Simulation summary

crystal; space group; system; functional; remark; calculated bandgap [eV]; expt.
Na4LiF5; R-3m; -; DFT-PBEsol; -; 6.41; -
TiSnS4; -; sheet, -2% biaxial strain in its plane; DFT-PBEsol; -; 0.00; -
ordered Si0.5Ge0.5; P3m1; applied [1-100]–[0001] shear of +1.5%; DFT-PBEsol; doubtful: the k-points may have missed a band edge, or a crossing of bands; 0.24; Si0.5Ge0.5 (alloy, amorphous): optical gap 1.43 eV (film, hydrogenated a-Si,Ge:H, about 50 at.% Ge, magnetron sputtered, Tauc plot)
Pb3Ge3Si4; Imm2; -; revPBE; -; 0.00; -
In2GaAlO6; Cm; -; DFT-r2SCAN; -; 2.04; -
sodium chromite; C2/m; under biaxial strain of -4.5% in the (001) plane; revTPSS; -; 1.65; -
MoReSn2S8; P3m1; +3% biaxial strain in the (0001) plane, other dimensions held; PBE+D3(BJ); -; 0.00; -
H4MgSr; Cmc2_1; P = 2 GPa; DFT-HSE06; -; 3.58; -
C3Nb2W; P-3m1; -; vdW-DF2; -; 0.00; -
rhombohedral LaAlO3; R-3c; -; HSEsol; -; 5.47; band gap 5.6 eV (perovskite)
ordered In0.5Ga0.5N; P-4m2; under biaxial strain of -3% in the (001) plane; GW (G0W0@PBE); -; 0.71; In0.5Ga0.5N (alloy, wurtzite, P63mc): band gap 1.75 eV (film, 295 K, optical absorption)
In4AsN3; P-43m; -; r2SCAN+D3(BJ); -; 0.00; -
ZnZrF6; Fm-3m; -; PBE+U; -; 6.49; -
AlVSe4; -; sheet; DFT-PBEsol; -; 0.00; -
Li2NbO6Sb; R-3; -0.75% [0001] uniaxial strain; HSE06@PBE; -; 4.78; -
IPW; -; atomically thin sheet, in-plane εxx = εyy = +3%; DFT-PBE; -; 0.00; -
rock-salt strontium selenide; Fm-3m; -; GW (G0W0@PBE); -; 3.58; band gap 3.81 eV (NaCl type, single crystal, 2 K, indirect, X conduction band to Gamma valence band)
Cs2F6Pd; Fm-3m; cell parameters taken from Rb2PdF6; DFT-PBEsol; -; 2.09; -
Ag2In2Si; Cm; -; DFT (LDA); -; 0.00; -
4H-germanium; -; under biaxial strain of +2% in the (0001) plane; B3LYP; -; 0.00; -
1T-hafnium disulfide; -; under biaxial strain of -1.5% in the (0001) plane; PBE+D3(BJ); -; 0.77; unstrained HfS2 (P-3m1): band gap 1.9 eV
forsterite (Mg2SiO4); Pnma; -; DFT (LDA); -; 4.59; band gap 8.8 eV (forsterite, 298 K, approximate value)
CoIrNi2Si4; Pm; under biaxial strain of -1.2% in the (001) plane; DFT-PBEsol; -; 0.00; -
Hf3Se8Sn; P-4; -; DFT-PBEsol; -; 1.25; -